Computed values

According to DFT-HSE06, Hf2MoO6 (space group P-1) has a largest atomic moment of 1.10 μB, a magnetisation of 0.00 T and a lead of parallel spins over the best other order of 0.0 meV per magnetic atom.
According to DFT-HSE06, trirutile MgSb$_2$O$_6$ has a calculated band gap of 3.2 eV. Experimentally, it has an optical gap of 4.3 eV (powder, optical).
According to DFT-r2SCAN, YSc$_3$O$_6$ (yttrium scandium oxide) (space group Ia-3) has an energy of formation of -3.8 eV/atom.
At the DFT-HSE06 level, Na$_4$BaAs$_2$ (sodium barium arsenide) (space group R-3m) shows a calculated band gap of 1.2 eV.
At the DFT-r2SCAN level, the (001) surface plane of CaBe$_2$N$_2$ (calcium beryllium nitride) (space group I4/mcm) (remark: may be polar) shows a surface energy of 2.1 J/m2.
According to r2SCAN+rVV10, the (112) surface of CuTaF6 (space group P42/mcm) has a surface energy of 0.3 J/m2.
At the r2SCAN+U level, CaV3O6 (space group P21/c) shows a bulk modulus of 169 GPa.
At the DFT-r2SCAN level, Ti$_8$Sb (titanium antimonide) (space group I4/mmm) shows a bulk modulus of 117 GPa.
At the DFT-r2SCAN level, the (101) surface plane of Zr-Cu-Sn compound ZrCuSn (space group Pnma) shows a work function of 4.4 eV.
According to DFT-r2SCAN, wurtzite MgTe (space group P6$_3$mc) has an energy of formation of -1.1 eV/atom. When it is measured, the formation enthalpy is -208 kJ/mol, or -1.08 eV/atom (powder, tabulated experimental enthalpy).
At the DFT-HSE06 level, CaCu$_3$Ti$_4$O$_{12}$ (calcium copper titanium oxide) (space group Im-3) shows a largest atomic moment of 0.74 μB, a magnetisation of 0.00 T and a lead of parallel spins over the best other order of -2 meV per magnetic atom. In the lab, it shows an ordered moment of 0.796 μB (for Cu, 2 K, four-circle neutron diffraction).
At the DFT-r2SCAN level, RbNiAs (rubidium nickel arsenide) (space group C2/m) shows a net moment of 0.0 μB/atom.